cubic ordered Pd3Al0.5In0.5 [Fm-3m, No. 225], (1,1) superlattice by r²SCAN+rVV10 (remark: doubtful: it includes the strain energy of another functional's geometry) => enthalpy of formation -0.52 eV/atom
Sr2SiGeO6 [P4/mmm], 1 + 1 superlattice by RPA@r²SCAN => enthalpy of formation -2.77 eV/atom
Cu2CrSbTe4 [R-3m], 2 + 2 superlattice by MACE-MPA-0 (machine-learned potential) => enthalpy of formation 0.05 eV/atom
MoCoRhGa [P4/nmm], 1 + 1 superlattice by PBEsol => enthalpy of formation -0.23 eV/atom
Fe6AlGa [Pmmn], 2 + 2 superlattice by PBEsol => enthalpy of formation -0.16 eV/atom
rhombohedral NbTaCo3Ir [R3m, No. 160] by HSE06 (remark: doubtful) => enthalpy of formation -0.29 eV/atom
trigonal CV2 [P-3m1, No. 164] by RPA@r²SCAN => enthalpy of formation -0.50 eV/atom [experiment: CV2 (phase not stated): formation enthalpy = -147.5 kJ/mol, or -0.5096 eV/atom (298 K)]
trigonal NaCuMnTeSe [P3m1, No. 156], (1,1) superlattice by PBEsol => enthalpy of formation -0.40 eV/atom
CaPd2GeSi [P4/nmm] by MACE-MPA-0 (machine-learned potential) => enthalpy of formation -0.73 eV/atom
orthorhombic Ti2Ni3 [Cmcm, No. 63] by MACE-MPA-0 (machine-learned potential) => enthalpy of formation -0.40 eV/atom
L12 TiPd3 by HSE06 (remark: doubtful: it includes the strain energy of another functional's geometry) => enthalpy of formation -0.77 eV/atom [experiment: TiPd3 (P63/mmc): formation enthalpy = -260 kJ/mol (powder, direct synthesis calorimetry)]
MnRuAs4 [P2/m] by PBEsol => enthalpy of formation -0.33 eV/atom
trigonal LuScH2Br4 [P-3m1, No. 164], (2,2) superlattice by r²SCAN+D3(BJ) => enthalpy of formation -1.74 eV/atom
monoclinic TaNb2In [P2/m, No. 10], (1,1) superlattice by r²SCAN+SOC (remark: doubtful: it includes the strain energy of another functional's geometry) => enthalpy of formation 0.19 eV/atom
monoclinic ordered Zr0.5Ti0.5Te2 [P2/m, No. 10] by r²SCAN+D3(BJ) => enthalpy of formation -0.93 eV/atom
orthorhombic Au8CuAgIn2 [Pmma, No. 51], (2,2) superlattice by r2SCAN => enthalpy of formation -0.09 eV/atom